Compound	Space group	System	Theory	Remark	Result	experiment
monoclinic HfPdS$_4$	No. 10	-	DFT-LDA	-	formation enthalpy -0.96 eV/atom	-
tetragonal lanthanum oxychloride (LaOCl)	No. 129	-	PBE+D3	-	formation enthalpy -3.31 eV/atom	formation enthalpy = -1014 kJ/mol, or -3.502 eV/atom (powder, average of published experimental values)
monoclinic ordered Ga$_{1.5}$Al$_{0.5}$O$_3$	No. 8	8 GPa	DFT (PBE)	-	volume 10.2 Å^3/atom	-
Rb2MnW3O12	R-3m	-	PBE+U	-	formation enthalpy -2.22 eV/atom	-
trigonal CoNiAl$_2$	No. 156	-	EAM (force field)	doubtful: it relaxed to a cell whose proportions differ from the given one's by over 8%	c$_{44}$ 38.79 GPa	-
orthorhombic In$_2$Al$_2$As$_3$P	No. 42	-	HSEsol	-	calculated band-gap energy 1.61 eV	-
rock salt titanium nitride	-	under biaxial strain of +0.75% in the (001) plane	DFT-LDA	-	volume 9.3 Å^3/atom	unstrained TiN (Fm-3m): volume = 9.49 Å³/atom (diffraction)
trigonal Sn$_3$S$_4$Se$_2$	No. 156	-	rev-vdW-DF2	-	formation enthalpy -0.44 eV/atom	-
chromium antimony trisulfide (CrSbS$_3$)	-	two-dimensional crystal, in-plane strain: -2.4%, biaxial	DFT-LDA	doubtful	work function 5.27 eV	-
monoclinic Zr$_2$NbHfSi$_4$	No. 6	-	DFT (r2SCAN)	-	mean distance between the niobium site and the 7 closest atoms 2.718 angstrom	-
rhombohedral ScSbSe$_2$Te	No. 160	-	PET-OMat-S+D3(BJ) (machine-learned potential)	without LO-TO splitting	highest-frequency Γ mode without LO–TO splitting 256 1/cm	-
orthorhombic ordered Mg$_{0.5}$Zn$_{0.5}$O	No. 26	uniaxial strain ∥ [100]: +1%	PBE0@PBE	-	calculated band-gap energy 4.59 eV	Mg0.5Zn0.5O (alloy, P63mc): band gap = 4.5 eV (film)
Li3N	P6/mmm	+1% biaxial strain in the (0001) plane, other dimensions held	DFT (PBEsol)	-	average nearest-neighbor distance 2.015 angstrom; smallest first-neighbour distance of lithium 1.925 angstrom; d$_{max}$ from Li to its first coordination shell 2.105 angstrom	-
Hf4Co7Ge6	Im-3m	+1.5% shear strain between [110] and [001]	DFT (PBEsol)	-	average nearest-neighbor distance 2.468 angstrom; smallest first-neighbour distance of germanium 2.383 angstrom; d$_{max}$ from Ge to its first coordination shell 2.457 angstrom	-
trigonal Tl$_2$LiInCl$_6$	No. 164	-	DFT (PBE)	-	calculated band-gap energy 3.56 eV	-
orthorhombic Cs$_3$CuCoO$_4$	No. 63	-	DFT (r2SCAN)	-	calculated gap between occupied and unoccupied bands at the sampled k-points (may overestimate the band gap, reported as 0 below 0.1 eV) 0.85 eV	-